First-principles data

D024 HfPd3 (P63/mmc) / HSE06+D3 / V/N: 15.1 Å^3/atom; vs measured: volume 15.57 Å³/atom (diffraction)
Cu2ZnSiS4 (Pmn21) / r2SCAN+rVV10 / V/N: 17.7 Å^3/atom; vs measured: volume 18.26 Å³/atom (296 K, diffraction)
C14 HfMn2 / MS2 / V/N: 14.3 Å^3/atom; vs measured: volume 14.79 Å³/atom (diffraction)
Heusler Pd2HfAl (Fm-3m) / PBE+D3 / V/N: 16.1 Å^3/atom
Heusler Fe2MnSi / r2SCANh / V/N: 11.9 Å^3/atom; vs measured: volume 10.92 Å³/atom (diffraction)
MgZn2-type ScFe2 / LAK / V/N: 15.9 Å^3/atom; vs measured: ScFe2 (Fd-3m): volume 14.53 Å³/atom (diffraction)
YAG (Y3Al5O12) (Ia-3d) / r2SCANh / V/N: 10.8 Å^3/atom; vs measured: volume 10.82 Å³/atom (296 K, diffraction)
wurtzite InN (P6_3mc) / revTPSS / V/N: 15.7 Å^3/atom; vs measured: volume 15.39 Å³/atom (diffraction)
cubic Laves phase YRh2 / rVV10 / V/N: 18.3 Å^3/atom; vs measured: volume 17.56 Å³/atom (diffraction)
Mn1 Ni1 (P4/mmm) / DFT-PBE / V/N: 11.7 Å^3/atom; vs measured: volume 11.89 Å³/atom (diffraction)
Gd1 S3 Sc1 (Pnma) / DFT (LDA) / V/N: 20.1 Å^3/atom; vs measured: volume 21.24 Å³/atom (diffraction)
beta-BeI2 / BLYP (remark: it relaxed far from the starting structure) / V/N: 44.8 Å^3/atom; vs measured: volume 33.01 Å³/atom (diffraction)
Ge1 Li2 Zn1 (F-43m) / revPBE+D3 / V/N: 13.1 Å^3/atom; vs measured: volume 14.28 Å³/atom (diffraction)
antifluorite Be2C / DFT (r2SCAN) / V/N: 6.7 Å^3/atom; vs measured: volume 6.77 Å³/atom (diffraction)
ScNi2 (Fd-3m) / PBE0 / V/N: 13.4 Å^3/atom; vs measured: volume 13.84 Å³/atom (diffraction)
Bi1 Eu1 O9 W2 (Pnma) / PBE+U / V/N: 14.6 Å^3/atom; vs measured: volume 13.99 Å³/atom (293 K, diffraction)
CaV2O6 (C2/m) / optB86b-vdW / V/N: 13.8 Å^3/atom
wurtzite CdSe (P63mc) / revTPSS / V/N: 29.0 Å^3/atom; vs measured: volume 28.05 Å³/atom (diffraction)
Au2 Y1 (I4/mmm) / PBE+D3 / V/N: 20.4 Å^3/atom
alpha-AgGaO2 (R-3m) / DFT-PBEsol / V/N: 11.9 Å^3/atom; vs measured: AgGaO2 (Pna21): volume 13.59 Å³/atom (293 K, diffraction)
CdCr2S4 thiospinel / rVV10 / V/N: 19.8 Å^3/atom; vs measured: volume 19.05 Å³/atom (diffraction)
Ag1 Te2 Tl1 (I-4m2) / vdW-DF2 / V/N: 35.0 Å^3/atom; vs measured: volume 29.23 Å³/atom (diffraction)
marcasite-type OsP2 (Pnnm) / DFT (r2SCAN) / V/N: 14.8 Å^3/atom; vs measured: volume 14.45 Å³/atom (120 K, diffraction)
AlB2-type LuB2 (P6/mmm) / r2SCAN0 / V/N: 11.2 Å^3/atom; vs measured: volume 11.26 Å³/atom (diffraction)